Calculated properties

Q: What does PET-MAD-S 1.6 (machine-learned potential) give for ordered Cd0.5Hg0.5Te in P-4m2?
A: The elastic constant C44 is 14.54 GPa, the Poisson's ratio (Hill average) is 0.388, the longitudinal speed of sound in a polycrystal is 2.756 km/s, the transverse speed of sound in a polycrystal is 1.181 km/s and the elastic Debye temperature is 121.0 K.

Q: What does PET-MAD-S 1.6 (machine-learned potential) give for TiTaRu2 in P4/mmm (biaxially strained by +1% in the (001) plane)?
A: The energy relative to the unstrained cell is 2.329 meV/atom and the mean in-plane stress, positive in tension is 2.466 GPa.

Task: estimate the DFT-LDA result for Ni2Al5 in I4/mmm (+1.2% [110] uniaxial strain).
Answer: density of states within about 0.2 eV of the Fermi level 0.312 states/eV per atom and uniaxial stress, positive in tension 1.737 GPa

Experimentally, SiO2 (alpha, P3121) has a formation enthalpy of -910.94 kJ/mol (298 K).
Q: What does MACE-MPA-0+D3(BJ) (machine-learned potential) give for SiO2 in P6222?
A: The energy of formation is -2.99 eV per atom.

Task: estimate the HSE06+D3(BJ) result for RbNaPb2Cl6 in P4/mmm (under 3 GPa pressure).
Answer: calculated band gap 1.97 eV

In experiments on YMg2 (P63/mmc), the volume is 25.65 Å³/atom (diffraction).
Q: What does PET-MAD-S 1.6 (machine-learned potential) give for YMg2 in P6/mmm?
A: The volume is 26.5 Å³ per atom.

Task: estimate the SevenNet-l3i5 (machine-learned potential) result for Cd4HfSnO8 in P2/m.
Answer: volume 13.3 Å³ per atom

Task: estimate the DFT (PBEsol) result for MgY in P-6m2.
Answer: transverse speed of sound in a polycrystal 2.107 km/s and elastic Debye temperature 233.1 K

When CoAl (Pm-3m) is measured, the Debye temperature is 630 K (calorimetric, adiabatic low-temperature calorimetry).
Task: estimate the DFT-LDA result for B2 CoAl.
Answer: elastic constant C44 161.0 GPa, Poisson's ratio (Hill average) 0.251, longitudinal speed of sound in a polycrystal 7.597 km/s, transverse speed of sound in a polycrystal 4.381 km/s and elastic Debye temperature 653.5 K

Task: estimate the DFT (PBE) result for Ti2SiGe in Immm.
Answer: volume 15.4 Å³ per atom

Q: What does DFT (PBE) give for Pb2ZrNbO6 in P4/mmm (+1% uniaxial strain along [001])?
A: The density of states within about 0.2 eV of the Fermi level is 0.351 states/eV per atom, the energy relative to the unstrained cell is 0.993 meV/atom and the uniaxial stress, positive in tension is 2.409 GPa.

Q: What does DFT (PBEsol) give for Au8O3S in P-42m (remark: without LO-TO splitting)?
A: The top optical phonon is 602 cm⁻¹.

Q: What does PET-OMAD-S (machine-learned potential) give for InGa3Al2N6 in Cm?
A: The bulk modulus is 176 GPa.

Task: estimate the DFT (r2SCAN) result for cubic CsGeBr3 in Pm-3m.
Answer: melting point 558.8 K

Task: estimate the PET-OMat-S (machine-learned potential) result for Cs2Ni3ZrF12 in R-3m.
Answer: lowest optical phonon at the zone centre (negative if imaginary) 33.65 cm⁻¹

Experiment gives HgS (F-43m) a volume of 25.05 Å³/atom (diffraction).
Task: estimate the DFT (PBEsol) result for β-HgS in F-43m.
Answer: volume 25.6 Å³ per atom

Task: estimate the PBE+D3(BJ) result for orthorhombic MgSiN2 in Pna21 (remark: doubtful: it includes the strain energy of another functional's geometry).
Answer: energy of formation -1.25 eV per atom

Task: estimate the PBE+U result for Sr2RuFeO6 in I4/mmm.
Answer: largest spin moment on one atom 4.260 μB

Task: estimate the DFT-LDA result for CoAgAl2 in P4/mmm (uniaxial strain ∥ [001]: +2%, transverse dimensions constant).
Answer: net moment 0.08 μB per atom

Task: estimate the PBE0 result for PbBi2TiO6 in R3 (remark: doubtful: the k-points may have missed a band edge, or a crossing of bands).
Answer: calculated smallest direct gap 4.129 eV

Task: estimate the DFT (PBEsol) result for Al in Im-3m.
Answer: density of states within about 0.2 eV of the Fermi level 0.426 states/eV per atom and energy relative to the fcc structure 102.8 meV/atom

Experimentally, CsCl (Pm-3m) has a band gap of 8.3 eV.
Task: estimate the HSE06@PBE result for CsCl in P63/mmc.
Answer: calculated smallest direct gap 5.746 eV

Q: What does DFT (PBE) give for Ta6Ni16Si7 in Fm-3m?
A: The energy of formation is -0.60 eV per atom.

Q: What does PBEsol0 give for ScAlO3 in R-3c (under 15 GPa pressure)?
A: The calculated smallest direct gap is 6.649 eV.

Task: estimate the r2SCAN+rVV10 result for GeTe in F-43m.
Answer: energy relative to the R3m structure 356.4 meV/atom

Task: estimate the DFT (r2SCAN) result for Zr3TiO6Se2 in Pm (at 6 GPa).
Answer: lattice constant a 5.730 Å, lattice constant b 3.485 Å, lattice constant c 8.621 Å, density 5.555 g/cm³, mean distance to the nearest neighbour 2.094 Å and shortest distance from Ti to its first shell of neighbours 1.893 Å

Measurements on BaTiO3 (P4mm) find an electron mass of 6.5 m_e (n-type).
Task: estimate the DFT-LDA result for rhombohedral BaTiO3 (ε_biax = +2.4% in the (0001) plane, all other strains zero).
Answer: mean electron mass 1.35 electron masses

Task: estimate the DFT (PBEsol) result for ScInAl2N4 in P3m1 (biaxially strained by -1% in the (10-10) plane) (remark: without LO-TO splitting).
Answer: top optical phonon 761 cm⁻¹

Task: estimate the revPBE result for GaP in R-3m (remark: doubtful: it includes the strain energy of another functional's geometry).
Answer: energy relative to the zinc blende structure 134.4 meV/atom

Task: estimate the DFT-LDA result for Ba2TaRuO6 in P4/mmm (remark: doubtful: it includes the strain energy of another functional's geometry).
Answer: energy of formation -2.81 eV per atom

Task: estimate the SevenNet-l3i5 (machine-learned potential) result for AlCoO3 in Pm-3m.
Answer: lowest optical phonon at the zone centre (negative if imaginary) -416.6 cm⁻¹

When CsH (Fm-3m) is measured, the band gap is 4.4 eV (at zero pressure).
Task: estimate the GW (G0W0 from LDA) result for B2 CsH.
Answer: calculated band gap 4.26 eV